First-principles data

| Formula | Space group | Case | Functional | Volume [A^3/atom] | lab value |
|---|---|---|---|---|---|
| Al2SeS | P-3m1 | - | PBE+D3(BJ) | 22.9 | - |
| Ag2I3 | R-3c | - | PET-MAD-S 1.6 (machine-learned potential) | 32.3 | - |
| Pb5Si2C3 | Cm | - | DFT-PBEsol | 21.3 | - |
| high-temperature clinoenstatite (magnesium metasilicate) | C2/c | - | DFT-PBE | 11.1 | MgSiO3 (Pbca): volume = 10.42 Å³/atom (diffraction) |
| rock-salt indium mononitride | - | - | PET-OMAD-S (machine-learned potential) | 12.6 | InN (P63mc): volume = 15.39 Å³/atom (diffraction) |
| HfZrTi4N6 | P3m1 | - | PET-OMat-S (machine-learned potential) | 10.4 | - |
| La2PbZrO6 | R-3 | - | PBE+U | 16.8 | - |
| Sr2HfPbO6 | Fm-3m | - | DFT-PBE | 14.9 | - |
| alpha-quartz silicon(IV) oxide | P3221 | - | AM05 | 12.5 | volume = 12.54 Å³/atom (diffraction) |
| Co2PtNi9 | P4/mmm | - | DFT-PBE | 11.3 | - |
| OsFe2Rh11C6 | Cm | - | DFT-PBE | 11.6 | - |
| Ti5W3C4 | R3m | +0.5% equibiaxial strain in (0001) | DFT-PBEsol | 12.6 | - |
| cubic zinc telluride | - | - | PET-OMAD-S+D3(BJ) (machine-learned potential) | 27.0 | volume = 28.22 Å³/atom (diffraction) |
| SbTe4 | P4/mcc | - | DFT-PBEsol | 31.9 | - |
| WSSe | P-6m2 | P = 1.5 GPa | GFN1-xTB (tight binding) | 17.5 | - |
| Ta3Nb5N8 | P3m1 | - | PET-OMAD-S (machine-learned potential) | 10.7 | - |
| TaGe | F-43m | - | DFT-PBE | 25.0 | - |
| Pt3Cu3Al2 | R-3m | - | DFT-PBE | 14.8 | - |
| cubic gallium mononitride | - | - | WC | 11.4 | GaN (P63mc): volume = 11.52 Å³/atom (diffraction) |
| Sr2CaWO6 | Fm-3m | P = 4 GPa | vdW-DF-cx | 13.6 | Sr2CaWO6 (P21/c) at ambient pressure: volume = 13.84 Å³/atom (293 K, diffraction) |
| Ba2CaTi3O9 | Cmmm | - | rigid-ion Morse (force field) | 12.4 | - |
| Mg4HfTiO8 | P2221 | +1.6% equibiaxial strain in (001) | DFT-PBEsol | 11.3 | - |
| MgHfTa2O8 | C2 | uniaxially strained by -0.5% along [001] | DFT-PBE | 11.2 | - |
| Sr2HfZrO6 | P4/mmm | at 6 GPa | DFT-PBEsol | 13.5 | - |